{"compound": "MgYZn4", "space_group": "P6/mmm", "system": "neutral Mg interstitial, 36-atom cell, from the pure elements", "method": "LDA", "remark": "doubtful: it includes the strain energy of another functional's geometry", "energy of formation [eV]": 0.56}
{"compound": "HfZrRuRh(110) surface", "space_group": "No. 216", "system": "9.1 Å film", "method": "HISS+SOC", "work function Φ [eV]": 4.34}
{"compound": "Zr3TiS8", "system": "neutral Zr vacancy in a sheet, 36-atom cell", "method": "LDA", "VBM depth below vacuum [eV]": 6.59}
{"compound": "Cu₂Sn₃", "space_group": "No. 194", "method": "MS-PBEl", "remark": "doubtful: it includes the strain energy of another functional's geometry", "ΔEf [eV per atom]": -0.03}
{"compound": "VGeO₄", "space_group": "No. 82", "system": "neutral Geᵢ defect, 30-atom cell", "method": "BEEF-vdW", "total magnetic moment per cell [μB]": 7, "maximum local spin moment [μB]": 1.755}
{"compound": "SrMg₂P₂O₈(101̄1) surface", "space_group": "No. 147", "system": "11.8 Å film", "method": "rMS-RPBEl", "computed minimum vertical band gap [eV]": 4.990}
{"compound": "KBa3Nb4O12", "space_group": "P4/mmm", "method": "SCAN+rVV10", "density of states within about 0.4 eV of the Fermi energy [states/eV per atom]": 0.229}
{"compound": "AsP₃", "space_group": "No. 2", "method": "RPA@r²SCAN", "ΔH_mix from the Cmce end members P and As [meV per atom]": 20.29}
{"compound": "MgY₂Pd₃Al₄", "space_group": "No. 115", "system": "neutral V_Al defect (site 1 of 3), 30-atom cell, from the pure elements", "method": "PBEsol", "energy of formation [eV]": 1.89}
{"compound": "TaIrNiZn", "space_group": "No. 119", "system": "Pt_Ir defect, 1 in 8", "method": "r²SCAN+rVV10", "remark": "doubtful: it includes the strain energy of another functional's geometry", "substitution energy E_sub [eV]": 0.20}
{"compound": "CuBC₄N₄", "space_group": "No. 215", "system": "Sb_Cu defect, 1 in 4", "method": "HSE06", "remark": "doubtful: it includes the strain energy of another functional's geometry", "substitution energy E_sub [eV]": 3.51}
{"compound": "La₂Pt₂In", "space_group": "No. 127", "method": "r2SCAN", "mean atomic volume [Å³ per atom]": 24.8}
{"compound": "InGa4Al3P8", "space_group": "P-42m", "system": "S substituting for P (next to 1 Al, 2 Ga and 1 In), 1 in 16", "method": "HSE06", "computed max. energy gap near EF [eV]": 1.951, "computed gap between the highest occupied and lowest unoccupied levels [eV]": 0.000}
{"compound": "CaMgSn₂O₆", "space_group": "No. 146", "method": "SevenNet-0 (machine-learned potential)", "polycrystalline transverse sound velocity [km/s]": 3.259, "Debye temperature (elastic) [K]": 464.4}
{"compound": "Ag₇Al", "space_group": "No. 2", "system": "neutral Agᵢ defect, 24-atom cell", "method": "r2SCAN", "largest host-atom relaxation distance [Å]": 2.115}
{"compound": "LaYOs₄", "space_group": "No. 216", "system": "Lu_Y defect, 1 in 4", "method": "r²SCAN+D3(BJ)-ATM+SOC", "density of states within about 0.4 eV of the Fermi energy [states/eV per atom]": 0.967}
{"compound": "SrAg₂Zn(112̄0) surface", "space_group": "No. 166", "system": "4.5 Å film", "method": "PBEsol", "surface formation energy [J/m2]": 0.77}
{"compound": "Sc₂TiZn₆", "space_group": "No. 191", "method": "PBEsol", "computed Eg [eV]": 0.00}
{"compound": "Rb4IrO4", "space_group": "I4/m", "system": "(100) surface, 16.3 Å film", "method": "HISS", "remark": "not the ground state", "VBM depth below vacuum [eV]": 2.71}
{"compound": "La₂Pd₆B(0001) surface", "space_group": "No. 166", "system": "15.4 Å film", "method": "r2SCAN", "density of states within about 0.2 eV of the Fermi energy [states/eV per atom]": 0.286}
{"compound": "Mo₂Ge₃", "space_group": "No. 12", "system": "neutral V_Ge defect (site 3 of 3), 30-atom cell", "method": "r²SCAN+D3(BJ)", "density of states within about 0.4 eV of the Fermi energy [states/eV per atom]": 0.513}
{"compound": "Nb₃VO₈", "space_group": "No. 6", "method": "r2SCAN", "average distance from V to its 6 nearest neighbors [Å]": 2.048, "average distance from Nb to its 6 nearest neighbors [Å]": 2.037}
{"compound": "Pd₈Al₂Sb(100) surface", "space_group": "No. 12", "system": "19.8 Å film", "method": "PBEsol", "density of states within about 0.2 eV of the Fermi energy [states/eV per atom]": 0.434}
{"compound": "SrIn₅(100) surface", "space_group": "No. 65", "system": "4.7 Å film", "method": "HSE06", "remark": "doubtful: it includes the strain energy of another functional's geometry", "surface formation energy [J/m2]": 0.52}
{"compound": "Cs₄IrS₄", "space_group": "No. 12", "method": "PBEsol", "remark": "not the ground state", "mass density [g/cm^3]": 4.592, "average distance from each atom to its closest neighbor [Å]": 2.792, "lattice parameter a [Å]": 11.13, "cell parameter along the b axis [Å]": 7.853, "unit cell dimension c [Å]": 7.185, "lattice parameter β (conventional cell) [deg]": 101.1}
{"compound": "C15 TaV₂", "space_group": "No. 227", "system": "Cd_V defect, 1 in 16", "method": "HSE06", "density of states within about 0.4 eV of the Fermi energy [states/eV per atom]": 0.533}
{"compound": "InGa₂AlSe₄", "space_group": "No. 156", "system": "neutral Al_Se defect (site 3 of 8), 48-atom cell", "method": "B3PW91", "computed gap between the highest occupied and lowest unoccupied levels [eV]": 0.000}
{"compound": "Cd₂Zn₃HgS₃Se₃", "space_group": "No. 8", "method": "HSE06", "remark": "doubtful: it includes the strain energy of another functional's geometry", "enthalpy of mixing ΔH_mix from the Cm end members Cd₂Hg₄S₃Se₃ and Cd₂Zn₄S₃Se₃ [meV per atom]": 3.369}
{"compound": "Ru₃NiAl₆", "space_group": "No. 38", "method": "MACE-MPA-0 (machine-learned potential)", "G_VRH [GPa]": 96.44, "Young's modulus (Voigt–Reuss–Hill average) [GPa]": 243.6, "Poisson's ratio from the Hill-averaged bulk and shear moduli": 0.263, "vL (polycrystal) [km/s]": 6.822, "polycrystalline transverse sound velocity [km/s]": 3.869, "Debye temperature (elastic) [K]": 537.9}
{"compound": "Ge3Bi11SeTe21", "space_group": "P31m", "method": "GAM", "maximum local spin moment [μB]": 0.155}
{"compound": "BiSO(100) surface", "space_group": "No. 139", "system": "3.9 Å film", "method": "LDA", "VBM depth below vacuum [eV]": 5.46}
{"compound": "Mo₂Se₃Te", "space_group": "No. 12", "method": "HSE06+D3", "computed minimum vertical band gap [eV]": 1.624, "observed": "Mo2Se3Te (alloy, P63/mmc): optical gap 1.42 eV (1 layer, photoluminescence peak)"}